Simulation summary

crystal; symmetry; theory; remark; calculated band gap [eV]; lab value
monoclinic Cu₂MgSiTe₃S; #8; an optimally tuned hybrid with spin-orbit coupling; -; 1.92; -
orthorhombic Bi₂WO₆; #41; DFT-HSE06; -; 3.32; -
KDyTe2; R-3m; DFT-r2SCAN; 4f levels left out; 1.64; -
orthorhombic Ga₂AlN₃; #36; G0W0 with spin-orbit coupling; -; 4.39; Ga2AlN3 (alloy, P63mc): band gap 4.09 eV (film, photoluminescence peak)
cubic Zr₃Al₃N; #227; DFT-HSE06; -; 0.00; -
InAl2As3; Cc; r2SCAN+rVV10; -; 1.74; -
hexagonal Sr₅Bi₃N; #193; DFT-HSE06; -; 0.00; -
rhombohedral MgZnTeS; #160; DD-RSH-CAM with spin-orbit coupling; -; 2.62; -
monoclinic Sr₇Au₅; #12; r2SCAN+rVV10; -; 0.00; -
rhombohedral Sn₃WO₆; #146; DD-RSH-CAM with spin-orbit coupling; -; 2.75; -
cubic La₃Ga₅O₁₂; #230; DFT-r2SCAN; -; 3.66; -
monoclinic Cu₂Ga₂Te₃Se; #5; DFT-HSE06; -; 1.30; -